DFT results

r2SCAN gives Zr19N20 (space group P-3m1) a density of 7.04 g/cm³, an energy above competing phases of 55 meV/atom, a cohesive energy of 7.10 eV/atom and a states at Fermi level of 0.10 per eV per atom. r2SCAN+rVV10 gives cadmium cyanamide (space group R-3m) a volume of 13.0 Å³ per atom. In experiments on CdCN2 (R-3m), the volume is 13.10 Å³/atom (diffraction).